Computed values

[AM05] RbCs3H4Se4 (P1): calculated bandgap = 2.69 eV
[HSE06] Ga5InP5Sb (P3m1): calculated bandgap = 0.49 eV
[HISS] Pd5AgSi (P4/mmm): calculated bandgap = 0.00 eV
[WC] RuO2 (P42/mnm), -2.25% biaxial strain in the (001) plane: calculated bandgap = 0.00 eV [observed: unstrained RuO2 (P42/mnm): band gap = 0 eV (a metal, no gap)]
[HSE06] Sn2HgMgP4 (I-4), +0.8% strain applied along the [001] axis: calculated bandgap = 1.32 eV
[HSE06] ZnPb3STe2Se (Pm), +2.4% strain applied along the [001] axis: calculated bandgap = 1.26 eV
[LDA] Y2BiO2 (I4/mmm), +2.4% biaxial strain in the (100) plane: calculated bandgap = 0.00 eV [observed: unstrained Y2BiO2 (I4/mmm): band gap = 0 eV (a metal, no gap)]
[PBEsol] AlInCu2O4 (P2/m): calculated bandgap = 1.07 eV